Simulation summary

Within PET-MAD-S 1.6 (machine-learned potential), Ti5C2N3 (#12) is found to have a volume per atom of 9.8 Å³/atom.
Sb4Se3S3 (Pmn21) was studied in PBE+D3(BJ), where its volume per atom equals 25.0 Å³/atom.
Within DFT (PBEsol), InBP2 (#160) is found to have a volume per atom of 17.9 Å³/atom.
Within PET-OMAD-S (machine-learned potential), WMo2Si6 (#21) is found to have a volume per atom of 13.2 Å³/atom.
Fe4SiGeO8 (F-43m) was studied in CHGNet 0.3.0 (machine-learned potential), where its volume per atom equals 10.8 Å³/atom.
SnGeSe4 (P2/m) was studied in PBE+D3(BJ), where its volume per atom equals 23.8 Å³/atom.
Ba2SrCaTi4O12 (#139) was studied in DFT (PBE), where its volume per atom equals 12.6 Å³/atom.
Ni3Cu2 (#139) was studied in SevenNet-l3i5 (machine-learned potential), where its volume per atom equals 11.1 Å³/atom.
HfGeSiN4 (#9) was studied in DFT (PBEsol), where its volume per atom equals 11.4 Å³/atom.
Within PET-MAD-S 1.6 (machine-learned potential), Cs2Pb2Cl3Br3 (#38) is found to have a volume per atom of 37.8 Å³/atom.
HfZrO4 (I-4m2) was studied in PET-OMat-S (machine-learned potential), where its volume per atom equals 14.4 Å³/atom.
CuAl3 (#166) was studied in DFT (PBE), where its volume per atom equals 15.1 Å³/atom.
Within PBE+D3(BJ), Hf3Se5Te (Cm) is found to have a volume per atom of 25.1 Å³/atom.
WCrN2 (#146) was studied in PET-OMat-S (machine-learned potential), where its volume per atom equals 9.3 Å³/atom.
RhPtAl2 (P4/mmm) was studied in DFT (PBE), where its volume per atom equals 14.1 Å³/atom.
fluorite-type CoSi2 (Fm-3m) was studied in DFT (PBEsol), where its volume per atom equals 12.5 Å³/atom. As measured, it has a volume of 12.87 Å³/atom (diffraction).
Hf2GeSiO8 (#12) was studied in DFT-LDA, where its volume per atom equals 10.3 Å³/atom.
Within GFN1-xTB (tight binding), Sn5Si2Ge3 (#160) is found to have a volume per atom of 28.2 Å³/atom.
LiMg2 (#155) was studied in MEAM (force field), where its volume per atom equals 22.0 Å³/atom.
Within PET-OMat-S (machine-learned potential), VSiC2 (R3m) is found to have a volume per atom of 11.1 Å³/atom.
Within PET-OMat-S (machine-learned potential), MoWSi4 (#65) is found to have a volume per atom of 13.6 Å³/atom.
Within rigid-ion Morse (force field), magnesium oxide (MgO) (#216) is found to have a volume per atom of 12.1 Å³/atom. Measurements on MgO (Fm-3m) find a volume of 9.34 Å³/atom (296 K, diffraction).
Within DFT-LDA, β-zirconium nitride chloride is found to have a volume per atom of 16.6 Å³/atom. When ZrNCl (R-3m) is measured, the volume is 17.29 Å³/atom (diffraction).
Na2AgAuTeSe (#25) was studied in DFT (PBEsol), where its volume per atom equals 22.9 Å³/atom.